Computed values

| Crystal | Symmetry | System | Theory | Remark | Result | experiment |
|---|---|---|---|---|---|---|
| Be1 Te1 | P-3m1 | - | SevenNet-l3i5+D3(BJ) (machine-learned potential) | without LO-TO splitting | highest zone-center phonon frequency 515 cm-1 | Be1 Te1 (F-43m): highest zone-centre phonon 461 cm⁻¹ (film, Raman scattering) |
| Ag1 Br6 Ca2 Li1 | R3 | +4.5% uniaxial strain along [1-100] | DFT (PBEsol) | - | energy relative to the unstrained cell 3.581 meV/atom; uniaxial stress, positive in tension 0.916 GPa | - |
| In4 Sn1 | C2/m | -0.75% biaxial strain in the (001) plane | PET-OMat-S (machine-learned potential) | - | energy relative to the unstrained cell 0.463 meV/atom; mean in-plane stress, positive in tension -0.357 GPa | - |
| WRh | P4/mmm | - | PET-OMAD-S (machine-learned potential) | - | shear modulus (Hill average) 140.9 GPa; Young's modulus (Hill average) 360.7 GPa; elastic constant C11 557.7 GPa; elastic constant C12 86.97 GPa; elastic constant C13 173.8 GPa; elastic constant C33 478.4 GPa | - |